With r2SCAN, we obtain for polar orthorhombic ZrO2 a calculated smallest direct gap of 4.52 eV. Experimentally, ZrO2 (monoclinic, P21/c) has a smallest direct gap of 5.3 eV (electron energy loss spectroscopy).